First-principles data

La2CrO6 (space group C2/c), (001) surface, 4.0 Å film by GGA-PBEsol -> ionisation energy 5.40 eV
HfTi2VSi8 (space group P1, #1) by GAM -> density of states within about 0.4 eV of the Fermi energy 0.439 states/eV per atom
Ba2Au6AgZn (space group C2/m, #12) by r²SCAN (remark: without LO-TO splitting) -> top zone-centre optical mode 251 1/cm
La4Cu3S4O4 (space group Fmm2), neutral Cu vacancy (site 1 of 2), 30-atom cell by HSE -> density of states within about 0.4 eV of the Fermi energy 0.328 states/eV per atom
Bi2S2Te (space group R-3m, #166), two-dimensional (2D) nanosheet, 1L nanosheet by HSE06+D3 -> average nearest-neighbor distance 2.831 angstrom, vertical distance between the top and bottom atoms 6.992 angstrom, lattice parameter along the a axis 4.131 angstrom
plutonium(III) oxyfluoride (space group P4/nmm, #129), (100) surface, slab thickness = 7.8 Å by r²SCAN+SOC (remark: doubtful: it includes the strain energy of another functional's geometry) -> surface energy 0.91 J/m²
InAl5P2BiAs3 (space group P1, #1) by r²SCAN (remark: doubtful: it includes the strain energy of another functional's geometry) -> E_mix (ref. InAl5P2Bi4 and InAl5P2As4, both Cm) 12.02 meV atom⁻¹
Bi2Te2Se (space group C2/m, #12) by GFN1-xTB (tight binding) -> incompressibility 61 GPa [observed: Bi2Te2Se (alloy, R-3m): bulk modulus = 38.3 GPa (synchrotron powder diffraction)]
CdCN2 (space group I-42d), (110) surface, 13.8 Å film by WC -> surface energy 0.28 J/m²
PdNi4In (space group F-43m, #216), point defect Ga_In, substitution level 1/4 by GGA-PBEsol -> substitution energy 0.13 eV
Zr3SnN (space group Cmcm, #63), (100) surface, slab thickness = 6.9 Å by r²SCAN+rVV10 -> surface energy 2.16 J/m²
MgNi2H3 (space group Cmce, #64) by GGA-PBEsol -> Θ_D (elastic) 577.7 K
Cd4SnS5 (space group I4/mmm) by r²SCAN+SOC (remark: doubtful: it includes the strain energy of another functional's geometry) -> E_form -0.66 eV/atom
Mg2GeSi2O8 (space group C2/m, #12) by MACE-MPA-0 (machine-learned potential) -> E_form -2.60 eV/atom
ZrNi2Si (space group P63/mmc, #194), (10-10) surface, slab thickness = 6.8 Å by BEEF-vdW -> WF 3.97 eV
Cu2SiSe3 (space group Imm2, #44) by r²SCAN+D3(BJ)-ATM -> volume per atom 20.4 Å3/atom